{"compound": "tetragonal Ti-Mo-Co-Ni compound Ti2Mo2Co5Ni", "space_group": "P4/mmm", "method": "WC", "density of states within about 0.2 eV of the Fermi level [states/eV per atom]": 1.048, "spin polarisation near the Fermi level [%]": 5.00, "largest spin moment on one atom [μB]": 1.332}
{"compound": "orthorhombic rubidium manganese fluoride RbMn3F10", "space_group": "Pmma", "method": "PBE+U", "net magnetic moment [μB per atom]": 0.86}
{"compound": "orthorhombic AgAu2CuNa12O8", "space_group": "Amm2", "system": "-3% (001) biaxial strain", "method": "HSEsol", "calculated smallest direct gap [eV]": 3.026}
{"compound": "hexagonal scandium lutetium aluminum oxide Sc2LuAlO6", "space_group": "P-6m2", "method": "r²SCAN0", "calculated band gap [eV]": 6.36}
{"compound": "tetragonal hafnium zirconium nitride HfZrN2", "space_group": "P4/mmm", "system": "with the lattice vectors of HfTiN2", "method": "PET-OMat-S (machine-learned potential)", "shear modulus (Hill average) [GPa]": 167.1, "Young's modulus (Hill average) [GPa]": 437.8, "elastic constant C11 [GPa]": 591.6, "elastic constant C12 [GPa]": 381.3, "elastic constant C13 [GPa]": 172.2, "elastic constant C33 [GPa]": 820.9}
{"compound": "cubic Ce-Ga compound Ce3Ga", "space_group": "Pm-3m", "system": "under an applied pressure of 1 GPa", "method": "DFT-LDA", "lattice constant a [Å]": 4.453, "density [g/cm³]": 9.215, "mean distance to the nearest neighbour [Å]": 3.149, "shortest distance from Ga to its first shell of neighbours [Å]": 3.149, "longest distance from Ga to its first shell of neighbours [Å]": 3.149, "change in volume [%]": -1.365}
{"compound": "monoclinic AgAsCuS3", "space_group": "Cc", "method": "MACE-MPA-0 (machine-learned potential)", "bulk modulus [GPa]": 45}
{"compound": "Cu2InGaO4", "space_group": "C2/m", "system": "at 7.5 GPa", "method": "r²SCAN", "lattice constant a [Å]": 11.54, "lattice constant b [Å]": 3.059, "lattice constant c [Å]": 5.364, "density [g/cm³]": 6.657, "mean distance to the nearest neighbour [Å]": 1.875, "shortest distance from In to its first shell of neighbours [Å]": 2.124}
{"compound": "trigonal calcium zirconium oxide CaZrO3", "space_group": "P3m1", "system": "-1% (0001) biaxial strain", "method": "GGA-PBE", "volume [Å³ per atom]": 12.7, "measured": "unstrained CaZrO3 (Pm-3m): volume 12.99 Å³/atom (diffraction)"}
{"compound": "wurtzite GaP", "space_group": "P63mc", "system": "+1% uniaxial strain along [1-100]", "method": "PW91", "mean electron effective mass [electron masses]": 0.18, "measured": "GaP (F-43m): electron mass 0.25 m_e (n-type, cyclotron mass, B along [100], pulsed-field cyclotron resonance)"}
{"compound": "Ga5Al3As4Sb4", "space_group": "Cm", "method": "GGA-PBE", "remark": "doubtful: it includes the strain energy of another functional's geometry", "formation energy [eV per atom]": -0.22}
{"compound": "tetragonal As2BGa", "space_group": "P-4m2", "method": "PET-OMAD-S+D3(BJ) (machine-learned potential)", "volume [Å³ per atom]": 17.3}